Computed values

| Crystal | Space group | System | Method | Remark | Result | measured |
|---|---|---|---|---|---|---|
| Al36NiTi36Zr35 | No. 166 | - | DFT (r2SCAN) | the magnetic order is undecided | largest atomic moment 0.74 μB; magnetisation 0.01 T; size of the spin polarisation at Fermi level 3 % | - |
| Sc7WMo12O48 | P1 | - | DFT (r2SCAN) | - | largest atomic moment 0.88 μB; magnetisation 0.00 T; lead of parallel spins over the best other order -2 meV per magnetic atom | - |
| C2N2NiS2 | No. 12 | - | r²SCAN+rVV10 | - | net magnetic moment 0.00 μB/atom | - |
| AsCdIn3Te4 | No. 1 | - | hybrid DFT (HSE06) | - | calculated band gap 1.35 eV | - |
| I12PSc7 | No. 148 | - | r²SCAN+rVV10 | - | calculated band gap 0.12 eV | - |
| BaS3Sn2 | No. 11 | O interstitial (O(i)) | r²SCAN+rVV10, against HSE06's band edges | - | defect's acceptor level, above the valence-band top 1.12 eV; defect's deepest level, from the nearer band edge 0.73 eV | - |
| Cd2Mg3Se5 | No. 119 | - | hybrid DFT (HSE06) | - | calculated least direct gap 2.52 eV | - |
| As7Bi24OsS48 | No. 1 | - | r²SCAN+rVV10 | - | net magnetic moment 0.04 μB/atom | - |
| GeIn2Te | No. 122 | - | the study of doping limits (r²SCAN+rVV10, against HSE06's band edges) | - | n-type doping limit below the conduction-band bottom -0.41 eV; p-type doping limit above the valence-band top 0.15 eV; lower doping limit -0.41 eV | - |
| Hf2Ni2Pd | No. 127 | - | DFT (r2SCAN) | - | bulk modulus 173 GPa | - |
| Ho3O6Sc | No. 148 | - | a calculation of effective masses (r²SCAN on HSE06's structure, without spin-orbit coupling) | - | distance from the holes' edge to the other spin's 0.00 eV | - |
| Cu2RhTi | No. 139 | - | r²SCAN+rVV10 | - | net magnetic moment 0.00 μB/atom | - |
| CdMg5O6 | No. 12 | - | hybrid DFT (HSE06) | - | calculated band gap 4.60 eV | - |
| HfO5Te | No. 15 | (1 1 -2)-oriented surface | DFT (r2SCAN) | - | ionization energy 7.22 eV | - |
| MgPt2Ti | No. 123 | (1 0 2)-oriented surface | RPBE | - | adsorption energy of O by RPBE -1.51 eV | - |
| Al3InN4 | No. 8 | Cu at the In position (CuIn) | the study of a defect (r²SCAN, against HSE06's band edges) | - | defect's formation energy in mid-gap, under the growth that favours it 2.59 eV | - |
| AlPtSc | No. 62 | (2 1 0)-oriented surface | DFT (r2SCAN) | - | surface energy 1.52 J/m2 | - |
| CdGaNO | No. 29 | neutral vacant N site (VN), nitrogen chemical potential at its upper limit | DFT (r2SCAN) | - | formation energy 1.58 eV | - |
| La3B2N4 | Immm | - | DFT (r2SCAN) | - | elongation of the equilibrium shape 1.25; flatness of the equilibrium shape 1.062; share of the equilibrium shape on its main form of face 42 %; mean surface energy of the equilibrium shape 1.19 J/m²; formation energy of a 5 nm particle -1.377 eV per atom; sphericity of the equilibrium shape 0.92 | - |
| GaNTiV | No. 164 | - | DFT (r2SCAN) | - | formation energy -1.09 eV/atom | - |
| ZrRu2 | P63/mmc | (20-21) surface | DFT (r2SCAN) | - | surface energy 2.57 J/m2 | - |
| Ti3Mo2Ge3 | P63/mcm | - | DFT (r2SCAN) | - | shear modulus 70 GPa; Young's modulus 185 GPa | - |
| Na3Sr3GaAs4 | P63mc | - | DFT (r2SCAN) | - | volume 27.4 Å³/atom | volume 27.33 Å³/atom (diffraction) |
| Cd16Hg15MgO32 | No. 12 | - | r²SCANh | - | volume 15.1 Å³/atom | - |
| Al3TcZr2 | No. 194 | - | DFT (r2SCAN) | - | bulk modulus 143 GPa | - |
| LiSScSe | No. 156 | - | r²SCAN+rVV10 | - | shear modulus 16 GPa; Young's modulus 44 GPa | - |
| MoSiTi | No. 62 | - | DFT (r2SCAN) | - | volume 15.1 Å³/atom | - |
| 4H-SZn | - | Cd interstitial (Cd(i)) | the study of a defect in DD-RSH-CAM (with r²SCAN's lattice and size correction) | - | defect's donor level by DD-RSH-CAM, below the conduction-band bottom 0.91 eV; defect's deepest level by DD-RSH-CAM, from the nearer band edge 1.22 eV | - |
| C5HfZr4 | No. 139 | (1 1 2)-oriented surface | DFT (r2SCAN) | - | surface energy 2.14 J/m2 | - |
| Au2O4SiZn | No. 7 | - | hybrid DFT (HSE06) | - | calculated band gap 2.80 eV | - |
| Ta3W13 | No. 221 | (1 1 0)-oriented surface, slab: large | DFT (r2SCAN) | - | adsorption energy of H by r2SCAN -0.96 eV; adsorption energy of Cl by r2SCAN -2.14 eV; adsorption energy of H less that of Cl by r2SCAN 1.18 eV | - |
| MgO2 | Pa-3 | face: (1 1 1) | a learned potential, on slabs that it relaxed and DFT didn't | - | mean surface energy of the equilibrium shape, from slabs that a learned potential relaxed and DFT didn't 1.08 J/m²; share of the equilibrium shape on its main form of face, from slabs that a learned potential relaxed and DFT didn't 100 %; flatness of the equilibrium shape, from slabs that a learned potential relaxed and DFT didn't 1; elongation of the equilibrium shape, from slabs that a learned potential relaxed and DFT didn't 1; sphericity of the equilibrium shape, from slabs that a learned potential relaxed and DFT didn't 0.806; share of the equilibrium shape on {111}, from slabs that a learned potential relaxed and DFT didn't 0.00 % | - |